[PBE+U] RbCoRhF6 (space group Imma): highest spin moment of any atom = 2.780 Bohr magnetons
[PET-OMAD-S+D3(BJ) (machine-learned potential)] trigonal ZnGeN2 (space group P3m1): volume per atom = 11 Å3/atom; vs measured: ZnGeN2 (Pna21): volume 11.40 Å³/atom (diffraction)
[DFT (r2SCAN)] orthorhombic Zr2TaNbN4 (space group Pmm2), ε_biax = -1% in the (001) plane: volume per atom = 11 Å3/atom
[DFT (r2SCAN)] monoclinic CrFeCo2N4 (space group Cm), ε_biax = -0.5% in the (001) plane: lattice parameter a = 9.877 Å, b-axis lattice constant = 2.987 Å, c = 5.236 Å, density = 6.145 g/cc, average nearest-neighbor distance = 1.799 Å, shortest N–X distance (X in the first shell) = 1.757 Å
[DFT (PBEsol)] rhombohedral SrAl2PbO6 (space group R32): volume per atom = 11 Å3/atom
[DFT (PBEsol)] perovskite CsCdF3, under biaxial strain of +2% in the (001) plane, other dimensions fixed (remark: doubtful): direction-averaged hole mass m_h (harmonic mean) = 0.994 m₀
[DFT (PBEsol)] GeBi2S2Te2, sheet, in-plane ε_xx = ε_yy = +0.5%: WF = 5.3 eV
[PBEsol+D3(BJ)] trigonal In2Ga2S2TeSe (space group P3) (remark: doubtful: it includes the strain energy of another functional's geometry): formation enthalpy = -0.4 eV atom⁻¹
[DFT (PBEsol)] orthorhombic Cd4HgTe5 (space group Imm2), uniaxially strained by +0.5% along [100]: direction-averaged hole mass m_h (harmonic mean) = 0.079 m₀, E_strain = 0.083 meV per atom, σ_uniaxial (tensile > 0) = 0.199 GPa
[DFT (PBE)] KNbO3 (space group Amm2), started as Amm2: density = 4.451 g/cc, average nearest-neighbor distance = 2.076 Å, lattice parameter a = 3.983 Å, b-axis lattice constant = 5.790 Å, c = 5.824 Å, shortest Nb nearest-neighbor distance = 1.871 Å; vs measured: density 4.59 g/cm³ (298 K), a = 3.973 Å (orthorhombic perovskite, ceramic, 300 K, powder XRD, on the paper's own axes)
[DFT (PBEsol)] orthorhombic Ga3In2Sb5 (space group Imm2): formation enthalpy = -0.1 eV atom⁻¹
[GW (G0W0@PBE)] cubic RbF (space group F-43m): calculated band gap = 8.1 eV; vs measured: RbF (Fm-3m): band gap 10.3 eV
[RPBE+SOC] GeSb2Te4, sheet (remark: doubtful): WF = 4.4 eV
[DFT (r2SCAN)] RhAl (space group P3m1): N(E) within ~0.2 eV of E_F = 0.652 states/eV per atom, average v_F = 4.978 10⁵ m/s
[DFT (PBEsol)] KCu3O2 (space group R-3m): bulk elastic modulus = 60 GPa
[PBE+U] double perovskite Ba2FeMoO6 (space group Fm-3m): formation enthalpy = -2.5 eV atom⁻¹